{"formula": "As2Pt6Sr", "sg": "Pa-3, No. 205", "case": "wavelength: 532, thickness: 10", "xc": "PBEsol, for the best-conducting or the mean polarisation", "remark": "above a zero of ε1 at 1.96 eV that is too damped to count", "energy of the lowest plasmon for the best-conducting or the mean polarisation [eV]": 22.34}
{"formula": "Ti(CO3)2", "sg": "P21/c", "xc": "Boltzmann equation in r2SCAN", "mean width of the phonons, as a share of their frequency, at 300 K by the Boltzmann equation in r2SCAN [%]": 8.50}
{"formula": "GaMgY", "sg": "P-62m, No. 189", "xc": "r2SCAN meta-GGA", "volume [Å³/atom]": 22, "expt.": "volume 22.47 Å³/atom (293 K, diffraction)"}
{"formula": "Heusler AlHfNi2", "sg": "Fm-3m, No. 225", "xc": "the Boltzmann equation for a metal (r2SCAN, scaled by Ziman's formula, with PBEsol's spin-orbit correction)", "phonon-limited resistivity at 77 K by Ziman's formula in r2SCAN, with any correction for spin-orbit coupling [μΩ cm]": 7.38}
{"formula": "Sc2HfN3", "sg": "I4/mmm", "xc": "r2SCAN meta-GGA", "density [g/cm³]": 7.54, "energy above competing phases [meV/atom]": 7, "cohesive energy [eV/atom]": 6.95, "states at Fermi level [per eV per atom]": 0.17}
{"formula": "wurtzite-stannite Cu2GeHgS4", "sg": "Pmn21, No. 31", "xc": "DD-RSH-CAM with spin-orbit coupling", "calculated excess of the least direct gap over the band gap by DD-RSH-CAM [eV]": 0.00}
{"formula": "MgSn2O5", "sg": "Cmcm", "xc": "DD-RSH-CAM with spin-orbit coupling", "calculated band gap [eV]": 5.2}
{"formula": "GeSe3Si", "sg": "P21/c, No. 14", "xc": "r2SCAN+D4", "energy of formation [eV/atom]": -0.4}